Calculations on SrSeS (Cc, #9) with DFT-LDA yield a lowest q = 0 optical phonon frequency ν_opt (minus sign if imaginary) of 67.59 cm-1. Calculations on ZrVFe (Amm2) with DFT (PBE) yield a highest spin moment of any atom of 1.360 μB. With DFT-LDA, we obtain for a nanosheet of CdSeMoO₆ (isotropic in-plane strain of +1%) an IP of 8.69 eV. With r2SCAN meta-GGA, we obtain for ordered Hf₀.₇₅Ti₀.₂₅O₂ (C222, #21) a mean atomic volume of 13.2 Å^3/atom. With DFT (PBE), we obtain for MnFeCo3Ni3 (P4mm) a density ρ of 8.548 g/cm3, an avg. NN distance r_NN of 2.499 Å, a lattice parameter a of 3.556 Å, a cell parameter along the c axis of 7.121 Å and a mean Co-site bond distance (CN = 12) of 2.511 Å. Calculations on NiBr₂ (nickel dibromide) (R3̄m, #166) (biaxially strained by +0.8% in the (0001) plane) with DFT (PBE) yield a highest spin moment of any atom of 1.406 μB. In the lab, unstrained NiBr2 (R-3m) shows an ordered moment of 2 μB (for Ni). Calculations on InBNAs (P3m1, #156) with r2SCAN meta-GGA yield an elastic stiffness c44 of 43.67 GPa, an isotropic Poisson ratio (VRH) of 0.262, a longitudinal sound speed in the polycrystalline material of 6.024 km s⁻¹, a polycrystalline transverse sound velocity of 3.420 km s⁻¹ and an elastic-constant Debye temperature T_D of 459.5 K. Calculations on Hf₃Zr₂CN₄ (R3m, #160) with MACE-MPA-0 (machine-learned potential) (remark: without LO-TO splitting) yield an ω_max(Γ) of 508 cm-1. Calculations on MgAg₂ (Cmcm, #63) (pressure: 8 GPa) with WC (remark: doubtful: this method may have relaxed the cell to another structure than the given one; without LO-TO splitting) yield an ω_max(Γ) of 313 cm-1. With PBE0, we obtain for wurtzite GaSb (P63mc) a calculated VBM–CBM gap of 1.43 eV. In the lab, GaSb (P63mc) shows a band gap of 0.84 eV (nanostructure, monochromated valence EELS onset). With DFT-LDA, we obtain for cubic zinc(II) sulfide an electron effective mass of 0.17 m₀. In the lab, it shows an electron mass of 0.34 m_e (zincblende, average mass at zone centre). With DFT (PBEsol), we obtain for Na₆S₅O (P31m, #157) (biaxially strained by +2.4% in the (0001) plane) an electron effective mass of 0.34 m₀. Calculations on InSb₃STe₂Se₃ (Cm, #8) with DFT (PBE) (remark: doubtful: it includes the strain energy of another functional's geometry) yield an E_f of -0.19 eV per atom. With DFT (PBE), we obtain for a nanosheet of VWS₂Se₂ an avg. NN distance r_NN of 2.425 Å, a thickness d from the bottommost to the topmost atom of 3.277 Å, a lattice parameter a of 3.259 Å, a cell parameter along the b axis of 5.650 Å and a mean V-site bond distance (CN = 6) of 2.422 Å. With EAM (force field), we obtain for CoCuAl (F4̄3m, #216) a mean atomic volume of 15.3 Å^3/atom. With DFT (PBE), we obtain for ZrSi₅C₃Ge₃ (P3m1, #156) a N(E) within ~0.4 eV of E_F of 0.241 states/eV per atom. Calculations on Cd2SnZnO4 (Pm) (+2.4% biaxial strain in the (001) plane) with MACE-MPA-0+D3(BJ) (machine-learned potential) yield a mean atomic volume of 15.3 Å^3/atom. Calculations on Hf₄CN₂ (Cmme, #67) with r2SCAN meta-GGA yield an E_f of -1.47 eV per atom. Calculations on zinc-blende mercuric telluride with r2SCAN meta-GGA yield a mean atomic volume of 35.6 Å^3/atom. In the lab, it shows a volume of 33.50 Å³/atom (diffraction). With WC, we obtain for Ca₂ZrSnO₆ (Pmm2, #25) (remark: doubtful: it includes the strain energy of another functional's geometry) an E_f of -2.75 eV per atom. With SevenNet-0 (machine-learned potential), we obtain for InGa₂As₃ (Imm2, #44) (uniaxial strain ∥ [001]: +3%) (remark: without LO-TO splitting) an ω_max(Γ) of 213 cm-1. With DFT-LDA, we obtain for ordered Ge₀.₇₅Si₀.₂₅ (P3̄m1, #164) a lowest q = 0 optical phonon frequency ν_opt (minus sign if imaginary) of 50.25 cm-1. Calculations on Ti3Co2Ni2Si5 (Pmm2) with DFT (PBE) yield a lattice parameter a of 3.834 Å, a cell parameter along the b axis of 3.898 Å, a cell parameter along the c axis of 11.37 Å, a density ρ of 5.073 g/cm3 and an avg. NN distance r_NN of 2.372 Å. Calculations on BiLuO₃ (P3m1, #156) with DFT (PBE) yield an electron effective mass of 0.39 m₀. With DFT (PBE), we obtain for W₅Mo₂ (Fmmm, #69) (biaxially strained by +1.5% in the (100) plane) a lattice parameter a of 3.146 Å, a cell parameter along the b axis of 4.558 Å, a cell parameter along the c axis of 31.96 Å, a density ρ of 16.10 g/cm3, an avg. NN distance r_NN of 2.767 Å and a minimum distance from W to its nearest neighbors of 2.767 Å. Calculations on B6N5P (R32) with GFN1-xTB (tight binding) yield a mean atomic volume of 9.7 Å^3/atom. Calculations on Lu₂ScAlO₆ (I4/m, #87) (pressure: 8 GPa) with mBJ yield an electron effective mass of 0.93 m₀. With HSE06@PBE, we obtain for SnGeSSe (Pm, #6) a calculated VBM–CBM gap of 1.00 eV. Calculations on ordered Si₀.₅Sn₀.₅ (R3m, #160) with DFT (PBE) yield a lattice parameter a of 4.249 Å, a cell parameter along the c axis of 53.22 Å, a density ρ of 4.394 g/cm3, an avg. NN distance r_NN of 2.577 Å and a shortest Sn–X distance (X any atom) of 2.603 Å. With PET-OMat-S (machine-learned potential), we obtain for a sheet of CoO2 (+3.2% uniaxial strain in its plane, at right angles to a shortest lattice vector) a strain energy of 9.103 meV atom⁻¹ and a σ_2D (uniaxial, tensile positive) of 3.868 N/m. Calculations on SrPt₂As₂ (P4/nmm, #129) (biaxially strained by +3% in the (001) plane) with DFT (PBEsol) yield a calculated VBM–CBM gap of 0.00 eV. In the lab, unstrained SrPt2As2 (CaBe2Ge2 type, P4/nmm) shows a band gap of 0 eV (a metal, no gap). With DFT-LDA, we obtain for ScBa2BiO6 (Fm-3m) (P4/mmm order with 100% unlike pairs) (remark: doubtful: it includes the strain energy of another functional's geometry) a total energy minus that of the P4/mmm configuration in which 33% of pairs are unlike of -71.87 meV atom⁻¹.